First-principles data

Task: estimate the PBE+D3(BJ) result for Cd3SSeTe in Cc (remark: doubtful).
Answer: hole effective mass (harmonic mean over directions) 0.196 mₑ

Q: What does r²SCAN give for Ga8SnGeO16 in P-1, triclinic (ε_biax = -2% in the (010) plane) (remark: doubtful)?
A: The hole effective mass (harmonic mean over directions) is 3.182 mₑ.

Q: What does PBE0@PBE give for Mo4S5SeTe2 in Cm, monoclinic (ε_biax = -1.5% in the (100) plane)?
A: The computed band-gap energy is 1.78 eV.

Q: What does PET-MAD-S 1.6 (machine-learned potential) give for Zr3Sn3N8 in Imm2, orthorhombic?
A: The isotropic shear modulus μ (Hill approximation) is 94.22 GPa and the Hill-averaged Young's modulus is 244.3 GPa.

Q: What does GGA-PBEsol give for ScPb2SbO6 in P4/mmm, tetragonal?
A: The single-crystal elastic constant C13 is 92.42 GPa, the single-crystal elastic constant C33 is 295.1 GPa, the single-crystal elastic constant C44 is 78.68 GPa, the isotropic Poisson ratio (VRH) is 0.271, the polycrystalline P-wave velocity is 5.671 km s⁻¹ and the v_t (polycrystal) is 3.177 km s⁻¹.

Task: estimate the GGA-PBEsol result for K2PtC2 in P-3m1, trigonal (ε_biax = +3% in the (11-20) plane).
Answer: lattice parameter a 5.170 Å, lattice constant c 5.338 Å, density ρ 4.103 g/cm3, average nearest-neighbour interatomic distance 2.113 Å, d_min(Pt–first shell) 2.025 Å and distance from platinum to the furthest atom in its first coordination sphere 2.025 Å
Experiment gives unstrained K2PtC2 (P-3m1) a = 5.123 Å (298 K, neutron powder diffraction).

Task: estimate the GW (G0W0 from PBE) result for AlBN2 in P3m1.
Answer: computed band-gap energy 5.63 eV

Task: estimate the GGA-PBE result for Al2B3N4P in Imm2, orthorhombic.
Answer: distance from boron to the furthest atom in its first coordination sphere 1.899 Å

Task: estimate the GGA-PBEsol result for Ti3VO8 in P-4m2 (+3% uniaxial strain along [001]).
Answer: magnetic moment 0.08 μB/atom

Q: What does GGA-PBEsol give for Fe2GaO4 in Imma, orthorhombic (ε_biax = -1% in the (100) plane)?
A: The maximum site-projected spin moment is 3.564 μ_B, the E(ε) − E(0) is 2.145 meV atom⁻¹ and the mean biaxial stress (tension positive) is -3.031 GPa.

Task: estimate the LDA result for Ge2Ga2S5 in P-3m1.
Answer: ΔE_f -0.54 eV per atom

Q: What does GGA-PBE give for B1 InN?
A: The near-Fermi-level density of states (DOS, window half-width ≈ 0.2 eV) is 0.026 states/eV per atom, the isotropic shear modulus μ (Hill approximation) is 92.76 GPa, the Hill-averaged Young's modulus is 231.9 GPa, the single-crystal elastic constant C11 is 245.1 GPa, the single-crystal elastic constant C12 is 109.2 GPa and the single-crystal elastic constant C44 is 114.3 GPa.